With DFT-PBE, we obtain for Al₃P₂As [P3m1] a harmonic mean of the directional hole effective masses of 0.308 mₑ, an isotropic shear modulus μ (Hill approximation) of 44.31 GPa, a Hill-averaged Young's modulus of 111.6 GPa, a c11 of 144.4 GPa and a c12 of 48.02 GPa.
Calculations on WMoCuAl₅ [P4/mmm] with EAM (force field) yield a c44 of 44.85 GPa, a VRH Poisson's ratio of 0.347, a longitudinal sound velocity vl (polycrystalline) of 4.798 km/s, a speed of sound (shear waves, polycrystal) of 2.324 km/s and a Debye characteristic temperature from elastic data of 307.4 K.
Calculations on CuAu-ordered GaAlN2 [P-4m2] (+1.6% biaxial strain in the (001) plane) with LAK yield a me* of 0.26 mₑ.
With DFT-HSE06, we obtain for InP (indium(III) phosphide) (-1% [111] uniaxial strain) a calculated Eg (direct) of 1.307 eV. Experimentally, unstrained InP (F-43m) has a band gap of 1.34 eV (298 K).
With DFT-r2SCAN, we obtain for NaCaF3 [Pm-3m] an atomic volume of 16.9 Å3/atom.
Calculations on TiNb₂C₃ [P3̄m1] with DFT-r2SCAN yield a (ρλ)_ab of 9.450 10⁻¹⁶ Ω m², a ρλ figure of merit for c-axis transport of 9.118 10⁻¹⁶ Ω m², a VRH Poisson's ratio of 0.212, a longitudinal sound velocity vl (polycrystalline) of 9.148 km/s, a speed of sound (shear waves, polycrystal) of 5.529 km/s and a Debye characteristic temperature from elastic data of 820.8 K.
With SCAN, we obtain for 2H-zinc(II) sulfide an atomic volume of 19.4 Å3/atom. Experimentally, ZnS (P63mc) has a volume of 19.81 Å³/atom (diffraction).
Calculations on Mg₆Bi₃Sb [Cm] with PET-OMAD-S (machine-learned potential) yield an atomic volume of 27.1 Å3/atom.
With PET-OMat-S+D3(BJ) (machine-learned potential), we obtain for ordered AlAs₀.₅P₀.₅ [P4̄m2] (superlattice with 2/2 periodicity) an atomic volume of 21.5 Å3/atom.
With PBE+D3(BJ), we obtain for cubic rubidium sulphide (remark: doubtful) a harmonic mean of the directional hole effective masses of 2.727 mₑ.
Calculations on TiRu₂Ga [P4/mmm] with DFT-PBEsol yield a density of 9.721 g cm⁻³, a mean nearest-neighbour (NN) spacing of 2.609 Å, a lattice parameter along the a axis of 4.215 Å, a c of 3.075 Å and a mean Ga-site bond distance (CN = 8) of 2.609 Å.
With PET-OMAD-S (machine-learned potential), we obtain for α-lithia (+2% equibiaxial strain in (001)) an atomic volume of 8.3 Å3/atom. Experimentally, unstrained Li2O (Fm-3m) has a volume of 8.23 Å³/atom (diffraction).
With DFT-r2SCAN, we obtain for Hf₂Si (dihafnium silicide) [I4/mcm] (lattice fixed to that of Ta₂Si) an electronic DOS in a window of about ±0.2 eV centered on the Fermi energy of 0.351 states/eV per atom.
With DFT-PBEsol, we obtain for GaAs (gallium(III) arsenide) (+2.4% [110] uniaxial strain) an atomic volume of 23.3 Å3/atom. In the lab, unstrained GaAs (F-43m) shows a volume of 22.59 Å³/atom (diffraction).
Calculations on CoAl (cobalt aluminide) [P2₁3] (lattice fixed to that of PtAl) with DFT-PBEsol (remark: doubtful) yield a magnetic moment of 0.36 μB per atom.
With DFT-PBEsol, we obtain for wurtzite AlN [P63mc] (at 10 GPa) a bulk modulus of 240 GPa. As measured, AlN (wurtzite, P63mc) at ambient pressure has a bulk modulus of 210 GPa (300 K, adiabatic, derived from single-crystal stiffnesses).